Calculated properties

Crystal	Symmetry	Theory	Lattice constant a [Å]	Lattice constant b [Å]	Lattice constant c [Å]	experiment
CsLu7S11	Cmce	optB86b-vdW	15.113	13.276	18.664	a = 15.228, b = 13.357, c = 18.777 Å (293 K, diffraction, on the paper's own axes)